Simulation summary

Q: What does rVV10 give for WSe2 [P63/mmc] (on the lattice of HfSe2) (remark: without LO-TO splitting)?
A: The highest-frequency Γ mode without LO–TO splitting is 244 1/cm.
Measurements on WSe2 (2H intrinsic bilayer, P63/mmc) find a highest zone-centre phonon of 309 cm⁻¹ (few layers, 2 layers, 300 K, micro-Raman spectroscopy).

Task: estimate the PET-OMAD-S (machine-learned potential) result for SnSi3 [P3m1] (remark: without LO-TO splitting).
Answer: highest-frequency Γ mode without LO–TO splitting 443 1/cm

Q: What does DFT (PBE) give for SnPdCu [I4/mmm] (remark: without LO-TO splitting)?
A: The highest-frequency Γ mode without LO–TO splitting is 192 1/cm.

Task: estimate the LAK result for w-BN [P63mc] (remark: without LO-TO splitting).
Answer: highest-frequency Γ mode without LO–TO splitting 1148 1/cm
As measured, BN (hexagonal, AA' stacking, P63/mmc) has a highest zone-centre phonon of 1367 cm⁻¹ (infrared spectroscopy).

Task: estimate the DFT (PBEsol) result for hexagonal indium nitride (under biaxial strain of -3.6% in the (11-20) plane, other dimensions fixed) (remark: without LO-TO splitting).
Answer: highest-frequency Γ mode without LO–TO splitting 612 1/cm
As measured, InN (F-43m) has a highest zone-centre phonon of 457 cm⁻¹ (film, Raman scattering).

Task: estimate the DFT (PBEsol) result for Si5CGe4 [Imm2] (biaxial ε_∥ = +0.5%, (001) plane) (remark: without LO-TO splitting).
Answer: highest-frequency Γ mode without LO–TO splitting 722 1/cm

Task: estimate the DFT (PBE) result for Zn3Au [Pm-3m] (remark: without LO-TO splitting).
Answer: highest-frequency Γ mode without LO–TO splitting 191 1/cm

Task: estimate the MACE-MPA-0 (machine-learned potential) result for Ga2InLuO6 [R3] (remark: without LO-TO splitting).
Answer: highest-frequency Γ mode without LO–TO splitting 614 1/cm

Task: estimate the DFT (PBE) result for beta-tungsten disilicide (biaxial ε_∥ = -3.6%, (0001) plane) (remark: without LO-TO splitting).
Answer: highest-frequency Γ mode without LO–TO splitting 460 1/cm
Measurements on WSi2 (I4/mmm) find a highest zone-centre phonon of 450 cm⁻¹ (film, Raman scattering).

Q: What does DFT (PBEsol) give for B2 ruthenium aluminide (remark: without LO-TO splitting)?
A: The highest-frequency Γ mode without LO–TO splitting is 322 1/cm.

Q: What does SevenNet-0 (machine-learned potential) give for In6NP5 [C222] (remark: without LO-TO splitting)?
A: The highest-frequency Γ mode without LO–TO splitting is 374 1/cm.

Q: What does DFT (PBEsol) give for TaGaC2 [P63mc] (at the lattice parameters of GaVC2) (remark: without LO-TO splitting)?
A: The highest-frequency Γ mode without LO–TO splitting is 901 1/cm.

Task: estimate the vdW-DF2 result for Li4Cl3Br [Cmmm] (-3% uniaxial deformation along [100]) (remark: without LO-TO splitting).
Answer: highest-frequency Γ mode without LO–TO splitting 410 1/cm

Q: What does MACE-MPA-0 (machine-learned potential) give for Ba2LaAg3O7 [Pmmm] (remark: without LO-TO splitting)?
A: The highest-frequency Γ mode without LO–TO splitting is 596 1/cm.

Task: estimate the GFN1-xTB (tight binding) result for CuPt-ordered Ga2PAs [R3m] (+1% uniaxial strain along [11-20]) (remark: without LO-TO splitting).
Answer: highest-frequency Γ mode without LO–TO splitting 303 1/cm

Q: What does r²SCAN+D4 give for B1 calcium sulfide (at 0.5 GPa) (remark: without LO-TO splitting)?
A: The highest-frequency Γ mode without LO–TO splitting is 237 1/cm.
As measured, CaS (Fm-3m) at ambient pressure has a highest zone-centre phonon of 232 cm⁻¹ (infrared spectroscopy).